We ran r2SCAN+U on K$_{3}$Cr(CO$_{3}$)(PO$_{4}$) (P2$_{1}$/m, monoclinic) and found that its volume is 14.2 Å³/atom. When Ca$_{3}$InAs$_{3}$ (Pnma, orthorhombic) is calculated with r2SCAN+rVV10, the volume is 25.6 Å³/atom. When Ti2MnIr (P4/mmm) is calculated with r2SCAN meta-GGA, the volume is 13.8 Å³/atom. When Ra2CaUO6 (C2/m) is calculated with r2SCAN meta-GGA, the volume is 16.9 Å³/atom. When Ca$_{2}$Pd$_{2}$Sn (Fdd2, orthorhombic) is calculated with r2SCAN meta-GGA, the volume is 23.2 Å³/atom. When SrPdBi$_{2}$ (Cmcm, orthorhombic) is calculated with r2SCAN+rVV10, the volume is 29.2 Å³/atom. When Ce$_{2}$PmSm$_{3}$N$_{6}$ (C2/m, monoclinic) is calculated with r2SCAN meta-GGA, the volume is 16.2 Å³/atom. When La$_{3}$Cd$_{2}$As$_{6}$ (C2/m, monoclinic) is calculated with r2SCAN meta-GGA, the volume is 24.9 Å³/atom. In the lab, it shows a volume of 24.46 Å³/atom (293 K, diffraction). We ran r2SCAN meta-GGA on La$_{3}$MnNi$_{8}$ (R3m, rhombohedral) and found that its volume is 15.3 Å³/atom. When EuPdSb (Pnma, orthorhombic) is calculated with r2SCAN meta-GGA, the volume is 23.8 Å³/atom. When HfPdPtAl (F$\bar{4}$3m, cubic) is calculated with r2SCAN meta-GGA, the volume is 16.4 Å³/atom. When hexagonal BaVSe$_{3}$ is calculated with r2SCAN meta-GGA, the volume is 25.4 Å³/atom. When it is measured, the volume is 24.87 Å³/atom (diffraction). We ran r2SCAN+rVV10 on Ba$_{5}$Sb$_{2}$O$_{2}$ (C2/m, monoclinic) and found that its volume is 33.5 Å³/atom. We ran r2SCAN+rVV10 on K2AgSbBr6 (P21/c) and found that its volume is 31.2 Å³/atom. We ran r2SCAN meta-GGA on Ni8Zn2As (Immm) and found that its volume is 11.6 Å³/atom. When TiNi$_{6}$Sn (P4/mmm, tetragonal) is calculated with r2SCAN meta-GGA, the volume is 12.0 Å³/atom. When CsK$_{2}$In$_{3}$Br$_{6}$ (C2/m, monoclinic) is calculated with r2SCAN+rVV10, the volume is 33.6 Å³/atom. We ran r2SCAN meta-GGA on Y$_{6}$Ag$_{16}$Al$_{7}$ (Fm$\bar{3}$m, cubic) and found that its volume is 19.3 Å³/atom. When Na$_{5}$CuO$_{2}$(CO$_{3}$) (Pmm2, orthorhombic) is calculated with r2SCAN meta-GGA, the volume is 14.8 Å³/atom. When Gd7RuI12 (R-3) is calculated with r2SCAN+rVV10, the volume is 36.9 Å³/atom. We ran r2SCAN meta-GGA on K$_{3}$Ag$_{2}$PdF$_{9}$ (P$\bar{3}$m1, trigonal) and found that its volume is 16.1 Å³/atom. When Sr(H$_{2}$PO$_{4}$)$_{2}$ (P1, triclinic) is calculated with r2SCAN+rVV10, the volume is 10.5 Å³/atom. We ran r2SCAN meta-GGA on Li2TcF6 (P42/mnm) and found that its volume is 10.9 Å³/atom. We ran r2SCAN+rVV10 on BiF$_{3}$ (Cmcm, orthorhombic) and found that its volume is 12.9 Å³/atom. When BiF3 (Fm-3m) is measured, the volume is 12.10 Å³/atom (295 K, diffraction). We ran r2SCAN+rVV10 on BaAgP (P213) and found that its volume is 26.5 Å³/atom. When BaAgP (P63/mmc) is measured, the volume is 25.76 Å³/atom (diffraction). We ran r2SCAN meta-GGA on ZrTiAuIn (P4mm) and found that its volume is 19.4 Å³/atom. We ran r2SCAN+U on NpTaO$_{5}$ (C2/c, monoclinic) and found that its volume is 13.9 Å³/atom. We ran r2SCAN+rVV10 on C$_{15}$H$_{17}$NO$_{5}$S$_{2}$ (P2$_{1}$, monoclinic) and found that its volume is 9.6 Å³/atom. When La$_{2}$Mg$_{3}$Pd$_{2}$ (C2/m, monoclinic) is calculated with r2SCAN meta-GGA, the volume is 23.9 Å³/atom. When NaPuF$_{4}$ (P4/mmm, tetragonal) is calculated with r2SCAN meta-GGA, the volume is 14.4 Å³/atom. When ZrTi$_{2}$Co$_{9}$ (R$\bar{3}$m, rhombohedral) is calculated with r2SCAN meta-GGA, the volume is 12.6 Å³/atom. When Ti$_{3}$NbMn$_{8}$ (P3m1, trigonal) is calculated with r2SCAN meta-GGA, the volume is 14.3 Å³/atom.